Within PET-OMat-S+D3(BJ) (machine-learned potential), rhombohedral Al$_2$SeTe [R3m, #160] is found to have a cell volume per atom of 27.3 Å³/atom.
Within vdW-DF, orthorhombic B$_4$Co$_3$FeY$_2$ [C222, #21] is found to have a cell volume per atom of 12.4 Å³/atom.
tetragonal BaTiO3 [P4mm] (-1.5% uniaxial strain along [001]) was studied in rigid-ion Morse (force field) (remark: doubtful), where its cell volume per atom equals 12.8 Å³/atom. In experiments on unstrained BaTiO3 (P4mm), the volume is 12.81 Å³/atom (298 K, diffraction).
Within DFT (PBE), tetragonal Co$_2$GaSn [P4/mmm, #123] (under 3 GPa) is found to have a cell volume per atom of 13.6 Å³/atom.
monoclinic CdF$_8$Zn$_3$ [C2/m, #12] was studied in PET-MAD-S 1.6 (machine-learned potential), where its cell volume per atom equals 12.3 Å³/atom.
Within Stillinger-Weber (force field), trigonal CdHgS$_3$Zn [P3m1, #156] is found to have a cell volume per atom of 23.1 Å³/atom.
Within WC, Cu5FBr4 [I4/mmm] is found to have a cell volume per atom of 18.3 Å³/atom.
tetragonal Cu$_2$LaSi$_2$ [I4/mmm, #139] was studied in DFT (PBEsol), where its cell volume per atom equals 16.6 Å³/atom.
Within Stillinger-Weber (force field), tetragonal CdSe$_5$Zn$_4$ [I$\bar{4}$m2, #119] is found to have a cell volume per atom of 23.7 Å³/atom.
Within r2SCAN meta-GGA, trigonal Al$_2$As$_3$Ga [P3m1, #156] ((0001) in-plane biaxial strain of -1.2%) is found to have a cell volume per atom of 22.5 Å³/atom.
hexagonal MoS$_2$Se$_2$V [P$\bar{6}$m2, #187] was studied in PBE+D3(BJ), where its cell volume per atom equals 18.2 Å³/atom.
rock-salt AgCl [Fm$\bar{3}$m, #225] (initial structure: P21/m) was studied in PET-MAD-S 1.6 (machine-learned potential), where its cell volume per atom equals 21.4 Å³/atom. In experiments on it, the volume is 21.33 Å³/atom (diffraction).
orthorhombic Ge$_2$SiSn$_3$ [Imm2, #44] ((001) in-plane biaxial strain of +2%) was studied in DFT-LDA, where its cell volume per atom equals 27.3 Å³/atom.
orthorhombic N$_4$WZn$_3$ [Pmn2$_1$, #31] ((100) in-plane biaxial strain of -2.4%) was studied in PET-OMat-S (machine-learned potential), where its cell volume per atom equals 12.3 Å³/atom.
Sr3CdFe2O6 [C2/m] (-1.6% biaxial strain in the (100) plane) was studied in PW91, where its cell volume per atom equals 14.2 Å³/atom.
Within DFT (PBEsol), monoclinic Ge$_4$NiPd$_2$Pt [Pm, #6] ((100) in-plane biaxial strain of +3%) is found to have a cell volume per atom of 15.7 Å³/atom.
Within EAM (force field), orthorhombic CoNiPt [Imm2, #44] is found to have a cell volume per atom of 12.0 Å³/atom.
Within SevenNet-l3i5 (machine-learned potential), trigonal Ge$_3$Sn [P$\bar{3}$m1, #164] ((0001) in-plane biaxial strain of -0.8%) is found to have a cell volume per atom of 26.4 Å³/atom.
Within DFT (PBEsol), orthorhombic GeSi$_7$W$_4$ [Amm2, #38] is found to have a cell volume per atom of 13.6 Å³/atom.
Within DFT (PBEsol), monoclinic O$_4$SiSn [P2$_1$, #4] (under uniaxial strain of +3.6% in the [100] direction) is found to have a cell volume per atom of 15.1 Å³/atom.
Within DFT (PBE), hexagonal OTe$_2$Y$_2$ [P$\bar{6}$m2, #187] is found to have a cell volume per atom of 28.0 Å³/atom.
orthorhombic LaScO3 [Pnma] (+1% biaxial strain in the (001) plane) was studied in PET-OMat-S (machine-learned potential), where its cell volume per atom equals 13.7 Å³/atom. Experiment gives unstrained LaScO3 (Pnma) a volume of 13.31 Å³/atom (diffraction).
cubic GePb [F$\bar{4}$3m, #216] was studied in r2SCAN meta-GGA, where its cell volume per atom equals 32.2 Å³/atom.
Within PBE+D3, rhombohedral CdN$_2$Si [R3m, #160] (under 8 GPa) is found to have a cell volume per atom of 11.7 Å³/atom.